| Crystal | Space group | System | Method | Remark | E$_{vac}$ − E$_{VBM}$ [eV] | measured |
|---|---|---|---|---|---|---|
| hexagonal GaS | P-6m2 | two-dimensional (2D) nanosheet, 1-layer | HSE06@PBE | - | 6.8 | GaS (P63/mmc): ionisation energy = 6.5 eV (ultraviolet photoemission in ultrahigh vacuum) |
| Bi$_2$InSbTe$_6$ | - | two-dimensional (2D) nanosheet | SCAN | doubtful | 5.5 | - |